DFT results

At the HSE06 level, SbO2F [C2/c] shows a calculated band gap of 3.31 eV.
According to r2SCAN, Na12BiNb3O16 [R3m] has a calculated band gap of 2.84 eV.
According to r2SCAN, spinel MgRh2O4 has a calculated band gap of 1.58 eV.
According to r2SCAN+rVV10, KBa6CaBi3Te3 [R3] has a calculated band gap of 1.44 eV.
At the HSE06 level, La2TaO4(PO4) [P21] shows a calculated band gap of 6.43 eV.
According to r2SCAN, V7Mn6Fe2 [I4/mmm] has a calculated band gap of 0.00 eV.
According to HSE06, NaLiCuPO4 [P32] has a calculated band gap of 4.14 eV.
According to r2SCAN, Ni4Rh [I4/m] has a calculated band gap of 0.00 eV.
Measurements on Te (P3121) find a band gap of 0.34 eV (300 K). At the HSE06 level, t-tellurium shows a calculated band gap of 0.60 eV.
At the HSE06 level, LaGaSi5N8 [Cm] shows a calculated band gap of 4.33 eV.
At the HSE06 level, SrZn2Ga2N4 [P4/m] shows a calculated band gap of 2.30 eV.
At the HSE06 level, Sr2B2N3I [P21] shows a calculated band gap of 3.02 eV.
According to GW (G₀W₀@r2SCAN), Li5ScS4 [Pmmn] (start: r²SCAN) has a calculated band gap of 5.41 eV.
At the HSE06 level, BiCdO2Cl [P21/m] shows a calculated band gap of 4.15 eV.
According to HSEsol, AgIn31Sn8S32 [R3] has a calculated band gap of 1.53 eV.
At the r2SCANh level, La16In15IrO48 [P-1] shows a calculated band gap of 2.84 eV.
According to r2SCAN, ordered IrGa0.5Al0.5 [Fm-3m] has a calculated band gap of 0.00 eV.
According to HSE06, YAuO3 [Pbcm] has a calculated band gap of 3.78 eV.
According to HSE06, LiBa3Cu2Se3F3 [Pmmn] has a calculated band gap of 3.02 eV.
At the r2SCAN level, HgIn4Ge4Si5As6 [Pmn21] shows a calculated band gap of 0.00 eV.
At the HSE06 level, ZnB2O4 (zinc metaborate) [R-3] shows a calculated band gap of 7.05 eV.
According to HSE06, Li3CuS2 [P42/mcm] has a calculated band gap of 3.12 eV.
At the HSE06 level, ordered In0.25Ga0.75Te [Pm] shows a calculated band gap of 1.60 eV.
According to HSE06, MnP-type cobalt monophosphide has a calculated band gap of 0.00 eV.
According to r2SCAN, MnCo2Ni2Al5 [R-3m] has a calculated band gap of 0.00 eV.
At the HSE06 level, Ba3AgWO6F [P21] shows a calculated band gap of 3.67 eV.
Measurements on NaBiS2 (alloy, Fm-3m) find a band gap of 1.4 eV (nanostructure, optical absorption). According to HSE06 with spin-orbit coupling, NaBiS2 (sodium bismuth sulfide) [C2/m] has a calculated band gap of 0.85 eV.
According to r2SCAN, Ta2Ru4SnGe [I41/amd] has a calculated band gap of 0.00 eV.
At the r2SCAN level, La5Ta2O12 [C2/m] shows a calculated band gap of 0.89 eV.
In the lab, Ag2ZnGeS4 (tetragonal, I-42m) shows a band gap of 2.5 eV. At the an optimally tuned hybrid with spin-orbit coupling level, kesterite Ag2ZnGeS4 shows a calculated band gap of 2.50 eV.
At the HSE06 level, SrAlSnN3 [Pmc21] shows a calculated band gap of 2.40 eV.
Experimentally, In4Sn3O12 (alloy, R-3) has an optical gap of 3.8 eV (film, UV absorption edge). According to HSE06, In4Sn3O12 [P-1] has a calculated band gap of 2.83 eV.